| Compound | Space group | measured | Functional | V/N [A^3/atom] |
|---|---|---|---|---|
| KSm63 | Fm-3m | - | r2SCAN | 34.2 |
| Cs2HgCl4 | Pnma | volume 35.14 Å³/atom (diffraction) | r2SCAN+rVV10 | 34.4 |